First-principles data

compound & space group & case & measured & theory & remark & result \\
\hline
cubic SiC & F-43m & migration of the Bi_Si–V_Si pair, 3C, q = 0, unpaired electrons: 1 & - & HSE06 & The lowest form's or the saddle's largest moves, in the smaller cell and then in HSE06, add up to over 0.8 Å, so HSE06's value is less sure & Em (3D) 5.66 eV; highest solute-jump saddle-point energy Esp 4.75 eV \\
BiSb2 & Cm & - & - & HSE06 & - & calculated monolayer band gap 1.50 eV \\
wurtzite ZnO & P6_3mc & indium-nitrogen pair (In_Zn–N_O) & - & PBE0 & - & (+/0) thermodynamic transition level above the valence band edge 0.95 eV \\
triclinic Cs2NiN4O12(010) surface & P-1 & terminated by a half-occupied layer of O over a half-occupied layer of O, a half-occupied layer of O, N, a half-occupied layer of O and N & - & r²SCAN+U & - & out-of-plane displacement of outer oxygen atoms (positive away from the slab centre) -0.72 Å \\
triclinic CoBaS2(001) surface & P-1 & terminated by CoBaS2 over CoBaS2, pattern: 2 of 2 that end so & - & r²SCAN & - & mean tensile surface stress (τ11 + τ22)/2 1.3 N/m \\
cubic NbLi3O4 & I-43m & oxygen-site fluorine (F_O), Wyckoff position 24g (0.12, 0.12, 0.64) & - & r²SCAN with HSE06 band edges & - & ZPL energy for hole capture by the 0 charge state 4.47 eV; dFC (hole capture, initial charge state 0) 1.14 eV; average vibrational quantum for hole capture by a center of charge 0 73 meV; HR factor S, lower limit (h⁺ capture, charge state 0) 15.7; classical barrier for nonradiative hole capture in charge state 0 2.43 eV; PL peak position for radiative hole capture by the 0 charge state 3.33 eV \\
Ca4NiO6 & R-3c & interstitial O & - & r²SCAN with HSE06 band edges & further charges may be stable & number of unpaired electrons (q = +2) 0.00; number of unpaired electrons (q = +1) 1; number of unpaired electrons (q = 0) 0.00 \\
GeS1−xSex (x = 0.375) & Pnma & disordered solid solution & - & HSE06 & - & calculated VBM–CBM gap 1.56 eV \\
hexagonal Sr3CoC3N3 & P6_3/m & nitrogen vacancy (V_N) & - & r²SCAN with HSE06 band edges & - & number of unpaired electrons (q = +1) 0.00; number of unpaired electrons (q = 0) 1; number of unpaired electrons (q = -2) 1 \\
trigonal Zn2SrP2(10-12) surface & P-3m1 & terminated by P over Zn, from the bulk band edges & Zn2SrP2 (P-3m1): ionisation energy 5 eV (powder, photoelectron yield spectroscopy) & r²SCAN & - & VBM depth below vacuum 4.30 eV \\
rhombohedral CuGeAsSe(10-11) surface & R3m & terminated by a half-occupied layer of Cu over As and, on the other side, terminated by a half-occupied layer of Cu over Se & - & r²SCAN & - & average surface energy 0.70 J/m2; average isotropic surface stress (positive = tensile) 0.8 N/m \\
monoclinic Hf3O3N2 & Cm & nitrogen vacancy (V_N), position 2a, x/a = 0.16, y/b = 0, z/c = 0.51 & - & r²SCAN with HSE06 band edges & further charges may be stable & (0/-) thermodynamic transition level above the valence band edge 3.90 eV; (0/-) thermodynamic transition level below the conduction band edge 0.53 eV; (-/2-) thermodynamic transition level above the valence band edge 4.21 eV; (-/2-) thermodynamic transition level below the conduction band edge 0.22 eV \\
trigonal MgCa2O3 & P-3m1 & calcium vacancy (V_Ca) & - & r²SCAN with HSE06 band edges & - & number of unpaired electrons (q = -1) 1; number of unpaired electrons (q = -2) 0.00 \\
D019 Ir3W(10-10) surface & - & terminated by 2 Ir over WIr & - & r²SCAN & - & workfunction 5.18 eV \\
orthorhombic LaTe2S & Cmcm & - & - & r²SCAN+rVV10 & - & E_exf 24.0 meV Å⁻²; layer exfoliation energy (ΔE_exf) 54 meV/atom; single-layer electronic density of states at the Fermi energy 0.16 per eV per atom; monolayer WF 4.85 eV; layer height h from lowest to highest nucleus 8.86 Å \\
γ-Si3N4 & - & nitrogen-site carbon (C_N) & - & r²SCAN with HSE06 band edges & - & number of unpaired electrons (q = +3) 0.00; number of unpaired electrons (q = +1) 2; number of unpaired electrons (q = 0) 1; number of unpaired electrons (q = -1) 0.00 \\
Bi1.5Cr0.5S3 & P1 & random alloy & - & r²SCAN+rVV10 & The cell didn't keep the structure that is given, since its atoms moved up to 1.3 Å from their sites, so its values are those of a distorted form & average magnitude of the local Cr spin moment (atomic spheres) 2.79 μ_B \\
orthorhombic Y8Si11(011) surface & Imm2 & terminated by Si over Y & - & r²SCAN & - & workfunction 3.61 eV \\
tetragonal Mg4BaSi3(102) surface & P4/mmm & terminated by Mg over Si & - & r²SCAN & - & out-of-plane displacement of outer magnesium atoms (positive away from the slab centre) -0.33 Å \\
tetragonal NbO5As & P4/n & niobium-site titanium (Ti_Nb) & - & HSE06 & - & (2+/+) thermodynamic transition level above the valence band edge 1.32 eV; (2+/+) thermodynamic transition level below the conduction band edge 3.51 eV; (+/0) thermodynamic transition level above the valence band edge 1.33 eV; (+/0) thermodynamic transition level below the conduction band edge 3.51 eV; (0/-) thermodynamic transition level above the valence band edge 1.51 eV; (0/-) thermodynamic transition level below the conduction band edge 3.32 eV \\
orthorhombic Al2Ba3Si2 & Immm & neutral aluminum vacancy (V_Al), Al-rich growth conditions & - & r²SCAN & - & formation enthalpy 1.61 eV \\
CaAl2O4 & P21/m & interstitial Al & - & r²SCAN with HSE06 band edges & - & FWHM at 300 K of the luminescence from electron capture by a centre of charge +3 0.84 eV \\
orthorhombic Hf2N(010) surface & Pnnm & terminated by a half-occupied layer of N over Hf & - & r²SCAN & - & workfunction 3.94 eV \\
La3Ni2Pt2Ge4 & Immm & Ni and Pt on each other's sites, charge: 0 & - & r²SCAN & - & formation energy of a close antisite pair 0.35 eV \\